We ran HSE06 on SrSbAsO$_6$ (P312) and found that its calculated electronic band gap is 5.06 eV.
When strontium zincate (SrZnO$_2$) (Cmcm) (cell parameters taken from BaZnO$_2$) is calculated with r²SCAN, the calculated smallest valence-to-conduction band gap at the same k-point is 2.135 eV. When SrZnO2 (Pnma) is measured, the band gap is 3.95 eV (nanostructure, optical absorption edge).
When Cu2Sb-type MnAlGe (P4/nmm) (+2% uniaxial strain along [001]) is calculated with PBEsol, the lowest optical phonon frequency at Γ (imaginary shown as negative) is 123.9 cm-1.
When Ta$_3$W$_4$Nb (Pmm2) is calculated with WC, the density of states N(E) averaged over approximately E$_F$ ± 0.2 eV is 0.928 states/eV per atom.